First-principles data

crystal	space group	case	experiment	functional	remark	result
CoZnO2	P3m1	-	-	PBE	-	magnetization M 0.7 Bohr magnetons per atom
GaAlBN3	P3m1	-	-	r2SCAN	-	reciprocal of the direction-averaged inverse hole effective mass 0.636 m_e
Al2NP	P3m1	-	-	MACE-MPA-0+D3(BJ) (machine-learned potential)	-	softest optical mode frequency at q = 0 (negative if unstable) 58.24 cm⁻¹
InGaO3	P6_3/mmc	+1.6% biaxial strain in the (0001) plane, other dimensions held	-	PBE	-	avg. NN distance rNN 2.038 Å; shortest center-to-vertex distance in the O coordination polyhedron 1.976 Å; longest O–X distance (X = first-shell neighbor) 2.241 Å
NbWV2O8	Imm2	-	-	PBEsol	-	formation energy from the elements -2.4 eV atom⁻¹
YGaN2	P3m1	+1.2% biaxial strain in the (0001) plane	-	PBE	doubtful: it includes the strain energy of another functional's geometry	strain-induced change in total energy -1.621 meV/atom
MoReS4	-	isolated sheet, +1.5% biaxial strain in its plane	-	LDA (VWN)	-	density of states within about 0.2 eV of the Fermi energy 0.591 states/eV per atom
Y3GeF5	P-62m	-	-	optB88-vdW	doubtful: it includes the strain energy of another functional's geometry	formation energy from the elements -3.4 eV atom⁻¹
tungsten mononitride (WN)	P6_3mc	-2.4% biaxial strain in the (0001) plane	-	PBE	-	density of states within about 0.2 eV of the Fermi energy 0.639 states/eV per atom; Fermi velocity averaged over the Fermi surface 4.146 10⁵ m/s; strain-induced change in total energy 20.44 meV/atom; average in-plane normal stress (+ tensile, − compressive) -11.93 GPa
TiSn2SSe5	P3m1	+3% uniaxial strain along [11-20]	-	PBE+D3(BJ)	-	cell volume per atom 24 A^3/atom
Hf2Co21C6	Fm-3m	-	-	PBE	-	magnetization M 0.6 Bohr magnetons per atom
BaNiSe2	R-3m	-	-	PBEsol	-	maximum site-projected spin moment 1.111 μ_B
In2GaAl2Sb5	Imm2	-	-	PET-MAD-S 1.6+D3(BJ) (machine-learned potential)	-	cell volume per atom 31 A^3/atom
rock-salt zinc(II) oxide	-	-	ZnO (P63mc): volume = 11.90 Å³/atom (298 K, diffraction)	LDA	-	cell volume per atom 9 A^3/atom
Pb2ZnS2Se	I-4m2	-	-	PBEsol	-	D_calc 5.947 g/cm³; avg. NN distance rNN 2.605 Å; cell length a 4.126 Å; c-axis length 20.43 Å; avg. NN distance at the Pb site (4 neighbors) 2.850 Å
Tc2Al	I4/mmm	-2.25% uniaxial strain along [001], other dimensions held	-	PBEsol	-	density of states within about 0.2 eV of the Fermi energy 0.526 states/eV per atom; Fermi velocity averaged over the Fermi surface 4.519 10⁵ m/s; strain-induced change in total energy 7.376 meV/atom; tension-positive uniaxial stress -7.377 GPa
PrFe4As12	Im-3	-	a = 8.312 Å (X-ray diffraction)	PBE	-	cell length a 8.359 Å
sinoite (disilicon dinitride oxide)	-	+3% biaxial strain in the (010) plane, other dimensions held	-	PET-OMat-S+D3(BJ) (machine-learned potential)	-	strain-induced change in total energy 22.69 meV/atom; average in-plane normal stress (+ tensile, − compressive) 10.26 GPa
BC8 carbon	-	-	-	rSCAN	doubtful: it includes the strain energy of another functional's geometry	relative total energy (R-3 phase taken as zero) -132.5 meV/atom
BaIn4Si3	P4/mmm	-	-	PBE	-	cell length a 4.767 Å; c-axis length 9.296 Å; D_calc 5.352 g/cm³; avg. NN distance rNN 2.872 Å; shortest center-to-vertex distance in the Ba coordination polyhedron 3.573 Å; longest Ba–X distance (X = first-shell neighbor) 3.784 Å
GaAlNP	P3m1	-2% uniaxial strain along [11-20]	-	MACE-MPA-0+D3(BJ) (machine-learned potential)	without LO-TO splitting	highest Γ-point phonon frequency 605 cm⁻¹
Ti2ZrMoSi4	Pm	-	-	MACE-MPA-0 (machine-learned potential)	without LO-TO splitting	highest Γ-point phonon frequency 391 cm⁻¹
tetragonal BaO2	I4/mmm	+5.4% shear strain between [001] and [100]	-	PBEsol+D3(BJ)	-	reciprocal of the direction-averaged inverse hole effective mass 3.052 m_e
ordered W0.5Mo0.5	Ama2	+2.4% biaxial strain in the (010) plane	-	PBE	-	cell volume per atom 17 A^3/atom
WMo3S6Se2	Cm	at 2 GPa	-	PBE	-	reciprocal of the direction-averaged inverse hole effective mass 0.713 m_e
Ag3Zn3Ge2	Pmm2	-	-	PBE	-	density of states within about 0.2 eV of the Fermi energy 0.349 states/eV per atom
zinc-blende CuCl	F-43m	-	highest zone-centre phonon = 173 cm⁻¹ (single crystal, 80 K, Raman)	PBE	without LO-TO splitting	highest Γ-point phonon frequency 133 cm⁻¹
FeCoB2	Pmn21	+2.4% shear strain between [001] and [100]	-	PBE	-	density of states within about 0.2 eV of the Fermi energy 0.602 states/eV per atom; spin polarization P close to the Fermi level -66.06 %; maximum site-projected spin moment 1.252 μ_B; strain-induced change in total energy 2.706 meV/atom; shear stress 4.601 GPa
B1 indium(III) nitride	-	+0.75% biaxial strain in the (001) plane	InN (F-43m): highest zone-centre phonon = 457 cm⁻¹ (film, Raman scattering)	SevenNet-0 (machine-learned potential)	without LO-TO splitting	highest Γ-point phonon frequency 307 cm⁻¹
ordered Ge0.1Si0.9	R3m	-	-	r²SCAN+rVV10	-	reciprocal of the direction-averaged inverse hole effective mass 0.206 m_e
Ru2Co3Cu5	P-6m2	+2% biaxial strain in the (10-10) plane	-	PBE	-	magnetization M 0.4 Bohr magnetons per atom
CaMg4Sc	R3m	-	-	SevenNet-l3i5 (machine-learned potential)	-	cell volume per atom 26 A^3/atom